BiVO2(SeO3)2 (space group P21/c) by GGA-PBEsol => volume 13.7 A^3/atom; vs experiment: volume 13.71 Å³/atom (293 K, diffraction)
rocksalt niobium carbide by r2SCAN-L => volume 11.3 A^3/atom; vs experiment: volume 11.16 Å³/atom (diffraction)
Ni2TiAl (space group Fm-3m) by PET-OMat (a learned potential that was trained on PBE), at its own relaxed structure and not DFT's => volume 12.7 A^3/atom
scheelite zirconium germanate by PBE+D3 => volume 10.6 A^3/atom; vs experiment: volume 10.41 Å³/atom (diffraction)
CsCl-type TlI (space group Pm-3m) by RPBE => volume 43.9 A^3/atom; vs experiment: volume 36.99 Å³/atom (diffraction)
cubic mercuric fluoride by AM05 => volume 14.3 A^3/atom; vs experiment: volume 14.17 Å³/atom (diffraction)
tetragonal diiron boride by AM05 => volume 8.6 A^3/atom; vs experiment: volume 9.24 Å³/atom (diffraction)
CaGa2O4 (calcium gallate) (space group Pna2_1) by r2SCANh => volume 12.9 A^3/atom; vs experiment: volume 12.69 Å³/atom (diffraction)
SrGa2O4 (strontium gallate) (space group P2_1/c) by RPBE => volume 15.5 A^3/atom; vs experiment: volume 14.42 Å³/atom (diffraction)
chalcopyrite copper aluminum diselenide by GGA-PBEsol => volume 21.3 A^3/atom; vs experiment: volume 21.54 Å³/atom (diffraction)
CsCuZrS3 (space group Cmcm) by revPBE+D3 => volume 23.1 A^3/atom
Cs2PdSe8 (space group I4_1/acd) by HSE06+D3 => volume 31.2 A^3/atom
wüstite (iron(II) oxide) by RPBE => volume 10.1 A^3/atom; vs experiment: volume 10.12 Å³/atom (298 K, diffraction)
Ag8SiS6 (space group Pna2_1) by MS2 (remark: it relaxed far from the starting structure) => volume 19.4 A^3/atom; vs experiment: volume 19.59 Å³/atom (diffraction)
alpha-copper(I) thiocyanate by GGA-PBEsol => volume 15.7 A^3/atom; vs experiment: volume 16.53 Å³/atom (diffraction)
kyawthuite (bismuth antimonate) (space group C2/c) by r2SCAN0 => volume 12.8 A^3/atom; vs experiment: volume 12.86 Å³/atom (293 K, diffraction)
ZrO2 (zirconia) (space group P4_2/nmc) by r2SCAN+D4 => volume 11.2 A^3/atom; vs experiment: volume 11.13 Å³/atom (diffraction)
Co3Al2Si3O12 (space group Ia-3d) by rVV10 => volume 9.7 A^3/atom; vs experiment: volume 9.41 Å³/atom (diffraction)
LaPt (space group Cmcm) by BLYP => volume 27.3 A^3/atom
tetragonal sodium thiophosphate (space group P-42_1c) by GGA-PBE => volume 22.1 A^3/atom; vs experiment: volume 21.44 Å³/atom (300 K, diffraction)
CsCl-type LaAg by r2SCAN+D4 => volume 27.5 A^3/atom; vs experiment: volume 26.58 Å³/atom (diffraction)
A15 Nb3Ir by r²SCAN => volume 17.1 A^3/atom; vs experiment: volume 16.92 Å³/atom (diffraction)
Cs3As (cesium arsenide) (space group P6_3cm) by DFT-LDA => volume 41.7 A^3/atom; vs experiment: volume 46.77 Å³/atom (293 K, diffraction)
ZnCr2Se4 (space group Fd-3m) by GGA-PBE => volume 21.2 A^3/atom